Simulation summary

Formula & Space group & System & observed & Method & Remark & Result \\
\hline
orthorhombic zinc germanium nitride & - & - & highest zone-centre phonon = 785.9 cm⁻¹ (single crystal, polarized micro-Raman) & r²SCAN & without LO-TO splitting & ω_max(Γ) 785 cm⁻¹ \\
Co2 Mn3 O8 & P6_3mc & - & - & SevenNet-l3i5 (machine-learned potential) & not the ground state & incompressibility 120 GPa \\
B5 P4 Sb1 & Imm2 & - & - & PET-OMAD-S (machine-learned potential) & without LO-TO splitting & ω_max(Γ) 785 cm⁻¹ \\
InB4NAs4 & R3m & +2.4% biaxial strain in the (10-10) plane & - & PBE0 & - & calculated lowest direct band-gap energy E_dir 1.292 eV; strain energy 16.59 meV atom⁻¹; half-trace of the in-plane stress tensor (compression negative) 7.548 GPa \\
NbVP & P-62m & - & - & r²SCAN & doubtful & phonon-limited basal-plane resistivity at room temperature 115.4 micro-ohm cm; c-axis ρe-ph at room temperature 64.19 micro-ohm cm; electron-phonon coupling constant λ 0.266; mean free path le of conduction electrons at room temperature 4.245 nm \\
C2 Cr4 Ge1 La2 Si3 & I4mm & - & - & rev-vdW-DF2 & doubtful: it includes the strain energy of another functional's geometry & energy of mixing ΔE_mix (reference states: LaCr2Si2C and LaCr2Ge2C, both in space group P4/mmm) 15.47 meV atom⁻¹ \\
Pt4 S1 Se3 & I-42m & - & - & PET-OMAD-S (machine-learned potential) & - & polycrystalline shear modulus in the Voigt-Reuss-Hill approximation 20.67 GPa; Young's modulus E in the Hill approximation 58.33 GPa; maximum zone-centre phonon frequency ω_max of the modelled cell 376.3 cm⁻¹; Poisson's ratio νH in the Hill approximation 0.411 \\
Mg3 Ru1 Sc4 & P4/mmm & - & - & PBEsol & - & formation energy -0.20 eV per atom \\
La1 O1 Sn1 & P4/nmm & - & - & MS2 & - & formation energy -2.35 eV per atom \\
Co6 Sn3 Ti1 Zr2 & Immm & - & - & r²SCAN & - & lowest optical phonon frequency at Γ (imaginary shown as negative) 108.5 cm⁻¹ \\
Zr4Si4SeS3 & I4mm & - & - & r²SCAN & - & calculated electronic band gap 0.00 eV \\
Cu2 Lu1 O2 Sc1 Te2 & P4mm & - & - & optPBE-vdW & without LO-TO splitting & ω_max(Γ) 502 cm⁻¹ \\
Cu1 Mn1 Zn6 & P4/mmm & biaxially strained by +2% in the (001) plane, cell otherwise fixed & - & r²SCAN & without LO-TO splitting & ω_max(Γ) 206 cm⁻¹ \\
Ag2 S2 Sr1 & I4/mmm & - & - & PBE0 & - & calculated lowest direct band-gap energy E_dir 2.371 eV \\
HfTiRu2 & Fm-3m & +2.4% biaxial strain in the (001) plane, other dimensions held & - & PBEsol & without LO-TO splitting & ω_max(Γ) 228 cm⁻¹ \\
Al3 Pt1 Sr1 & I4mm & - & - & PET-OMAD-S (machine-learned potential) & - & lowest optical phonon frequency at Γ (imaginary shown as negative) 95.25 cm⁻¹ \\
Al1 Bi1 Cd1 S1 & R3m & - & - & PBEsol & without LO-TO splitting & ω_max(Γ) 398 cm⁻¹ \\
Al1 Cu1 Se4 Sn1 & I-4 & +1% (001) biaxial strain & - & LAK & - & strain energy 0.681 meV atom⁻¹; half-trace of the in-plane stress tensor (compression negative) 0.492 GPa \\
Al1 Ga4 Pt2 Sr1 & Amm2 & - & - & WC & - & density of states within about 0.2 eV of the Fermi energy 0.373 states/eV per atom \\
GaNbO4 (gallium niobate) & C2/m & - & - & SevenNet-l3i5 (machine-learned potential) & - & formation energy -2.26 eV per atom \\
Cu1 Ru4 Ti3 & R-3m & - & - & PBEsol & - & bulk resistivity at room temperature 32.1 micro-ohm cm \\
Au2 Pt1 & C2/m & uniaxial [100] strain of +1.2% & - & CHGNet 0.3.0 (machine-learned potential) & - & lowest optical phonon frequency at Γ (imaginary shown as negative) 39.81 cm⁻¹ \\
Hg1 Mg2 S6 Zn3 & P3m1 & - & - & PBEsol & - & θD from the mean sound velocity 285.6 K \\
Ti2RuRh & Fm-3m & - & - & SCAN & - & formation energy -0.87 eV per atom \\
YVSe4 & I41/a & - & - & r²SCAN & - & volume per atom 25.2 A^3/atom \\
ottemannite (Sn2S3) & Pnma & +1.5% uniaxial strain along [010], other dimensions held & - & PET-MAD-S 1.6 (machine-learned potential) & without LO-TO splitting & ω_max(Γ) 322 cm⁻¹ \\
Ge4 Mn1 Ti7 & C2/m & - & - & PBEsol & without LO-TO splitting & ω_max(Γ) 364 cm⁻¹ \\
Cu2 Ga1 O4 Sc1 & P-3m1 & +1.5% (0001) biaxial strain & - & PET-OMat-S (machine-learned potential) & - & volume per atom 12.5 A^3/atom \\
CaMgAgAu & Cm & - & - & LDA & doubtful: it includes the strain energy of another functional's geometry & energy of mixing ΔE_mix (reference states: CaMgAu2 and CaMgAg2, both in space group R-3m) -14.40 meV atom⁻¹ \\
Au1 Pd1 Sn2 & P-3m1 & - & - & PBEsol & - & ρ × λ parallel to the c axis 12.72 10⁻¹⁶ Ω m² \\
CaScLi2Ga2 & P-3m1 & +4.5% biaxial strain in the (0001) plane & - & HSE06 & without LO-TO splitting & ω_max(Γ) 341 cm⁻¹ \\
rock-salt RbH & Fm-3m & - & volume = 27.35 Å³/atom (298 K, diffraction) & r²SCAN & - & volume per atom 27.1 A^3/atom \\